- Ga2Al3As3Sb2 in Cm: PBE electron effective mass m* 0.04 m_e
- Pt2Pd3 in Immm, (1 1 0)-oriented surface, slab thickness = 9.1 Å: LDA (VWN) (remark: doubtful: it includes the strain energy of another functional's geometry) γ_surf 2.01 J m-2
- PbGeS2, nanosheet: SevenNet-l3i5 (machine-learned potential) highest Γ-point phonon frequency of the simulation cell 317.7 cm⁻¹
- Ba3Hf2SnO9 in P4/mmm, Ba-site Rb (Rb_Ba) (site 2 of 2), 1-in-6 replacement: MACE-MPA-0 (machine-learned potential) substitution energy E_sub 3.85 eV
- Na2K2HCl3 in I4/mmm: RPBE electron effective mass m* 1.25 m_e
- ordered Si0.5Ge0.5 in Pnma, (1 0 0)-oriented surface, slab thickness 16.3 Å, H-passivated: HSE06 theoretical minimum vertical band gap 1.151 eV
- Cs2PbGeI6 in P4/m: revPBE+D3(BJ) ΔH_f -1.42 eV/atom
- In3P2As in P3m1, neutral In vacancy (site 6 of 6), 36-atom cell, from the pure elements: PBE+D3(BJ) (remark: doubtful: it includes the strain energy of another functional's geometry) E_f 3.49 eV
- MgTaNbO6 in P4_2nm: LAK theoretical maximum gap around the Fermi energy 3.050 eV, theoretical E_gap (HOMO-LUMO) 3.050 eV
- WSSe in Cm, sheet, 1 layer: LDA theoretical energy gap 1.73 eV; vs experiment: WSSe (P3m1): optical gap 1.84 eV (film, 1 layer, photoluminescence band centre)
- lead zirconate titanate 50/50 (Pb2ZrTiO6) in I4mm, Zr-site vanadium, 1-in-4 replacement: PBE total spin magnetic moment of the cell 1 Bohr magnetons, largest atomic spin magnetic moment 1.006 Bohr magnetons
- InAlGaN3 in Cm: PET-OMAD-S (machine-learned potential) atomic volume 12.3 Å^3/atom
- Si2CGe in Pmn21: PBE+D3(BJ) atomic volume 15.5 Å^3/atom
- LiAg2Cd in P4/mmm, (1 1 0)-oriented surface, slab thickness = 6.8 Å: PBE+D3(BJ) electronic density of states near the Fermi level (within about 0.2 eV) 0.372 states/eV per atom
- ordered Sb2Se1.5Te1.5 in P-1, (1 1 0)-oriented surface, slab thickness = 10.5 Å: PBEsol nearest-neighbor distance averaged over all atoms 2.791 Å, minimum nearest-neighbour distance 2.623 Å
- SnSSe in Cm, Sb substituting for Se (site 4 of 4), 1 in 8: PBE+D3(BJ) (remark: doubtful) average distance from the dopant site to its 3 nearest neighbors 2.960 Å